| formula | symmetry | system | method | computed band gap [eV] | experiment |
|---|---|---|---|---|---|
| cubic Cd$_3$Nb | Pm$\bar{3}$m, no. 221 | on the lattice of NbIr3 | rVV10 | 0.00 | - |
| tetragonal ScLaCa$_2$ | P4mm, no. 99 | - | DFT-r2SCAN | 0.00 | - |
| hexagonal Ni$_2$TiSi | P6$_3$/mmc, no. 194 | on the lattice of ScNi2Si | HISS | 0.00 | - |
| CaZnBr2 | R-3m | on the lattice of CaHgBr2 | GW (G0W0@HSE06) | 4.48 | - |
| trigonal ordered In$_{0.5}$Ga$_{0.5}$P$_{0.5}$As$_{0.5}$ | P3m1, no. 156 | +0.8% biaxial strain in the (10-10) plane | r²SCANh | 0.84 | - |
| LuAlO3 | R-3c | - | PBEsol+SOC | 5.03 | - |
| tetragonal InHg$_2$AgS$_4$ | I$\bar{4}$2m, no. 121 | - | DFT-HSE06 | 0.90 | - |
| tetragonal AlZrC$_2$ | P4/mmm, no. 123 | - | DFT-HSE06 | 0.00 | - |
| MgZrRhIn | F-43m | - | DFT (LDA) | 0.00 | - |
| tetragonal GaAgScLi | I$\bar{4}$m2, no. 119 | - | rev-vdW-DF2 | 0.00 | - |
| tetragonal ordered AlP$_{0.25}$As$_{0.5}$Sb$_{0.25}$ | P$\bar{4}$m2, no. 115 | on the lattice of Ga4PAs2Sb | DFT-HSE06 | 1.65 | - |
| BeTe | F-43m | - | DFT-PBEsol | 1.84 | band gap 2.8 eV (zinc blende, 300 K, indirect, optical reflection) |
| YInGe2O7 | C2 | - | MS1 | 3.44 | - |
| magnesite (magnesium carbonate) | - | at 15 GPa | r²SCAN+D4 | 5.86 | - |
| trigonal SiWCN | P3m1, no. 156 | - | DFT-PBEsol | 0.00 | - |
| CuV2O6 | P-1 | - | DFT-HSE06 | 3.53 | - |
| orthorhombic ordered Sr$_{0.5}$Ca$_{0.5}$ZrO$_3$ | Pmc2$_1$, no. 26 | - | DFT-HSE06 | 5.51 | - |
| α-germanium monotelluride | R3m, no. 160 | -2.4% biaxial strain in the (10-10) plane | r²SCAN0 | 1.27 | unstrained GeTe (R3m): optical gap 0.5 eV |
| Mg3ZnO4 | C2/m | +1.6% biaxial strain in the (010) plane, other dimensions held | DFT-HSE06 | 4.88 | - |
| monoclinic Ti$_4$PAsBiSb | P2/m, no. 10 | -3% biaxial strain in the (001) plane | HISS+SOC | 0.00 | - |
| luzonite-type In$_{0.25}$Ga$_{0.75}$N | - | - | DFT-PBEsol | 0.98 | In0.25Ga0.75N (alloy, wurtzite, P63mc): band gap 2.71 eV (film, spectroscopic ellipsometry) |
| tetragonal AlMg$_2$CuTe$_4$ | I$\bar{4}$2m, no. 121 | - | DD-RSH-CAM | 2.88 | - |
| rhombohedral tungsten disulphide | - | +2.4% shear strain between [11-20] and [1-100] | r²SCAN+D3(BJ) | 1.14 | unstrained WS2 (3R, R3m): optical gap 2.07 eV |
| monoclinic GaIn$_2$Y$_6$P$_3$ | C2/m, no. 12 | -0.5% biaxial strain in the (010) plane | DFT-PBEsol | 0.00 | - |
| orthorhombic Al$_2$GaN$_3$ | Imm2, no. 44 | +2% biaxial strain in the (001) plane | DFT-HSE06 | 4.43 | Al2GaN3 (alloy, P63mc): band gap 4.87 eV (film, optical transmittance and reflectance) |
| trigonal Ni$_2$BaAs$_2$ | P$\bar{3}$m1, no. 164 | - | DFT-HSE06 | 0.00 | Ni2BaAs2 (I4/mmm): band gap 0 eV (metallic, no gap) |
| trigonal Cd$_2$MgS$_3$ | P3m1, no. 156 | - | DFT-HSE06 | 2.56 | - |
| scheelite-type calcium molybdate | - | +2% uniaxial strain along [001] | DFT (LDA) | 3.39 | unstrained CaMoO4 (tetragonal scheelite, I41/a): band gap 4.5 eV (single crystal, optical absorption) |
| CrIr | P4/mmm | - | WC | 0.00 | - |
| monoclinic ordered Hf$_{0.5}$Zr$_{0.5}$S$_2$ | P2/m, no. 10 | - | r²SCAN+D3(BJ) | 1.21 | - |
| cubic ordered ScSe$_{0.75}$S$_{0.25}$ | Pm$\bar{3}$m, no. 221 | - | revTPSS | 0.00 | - |
| monoclinic Ta$_3$CN$_2$ | Cm, no. 8 | - | DFT-HSE06 | 0.00 | - |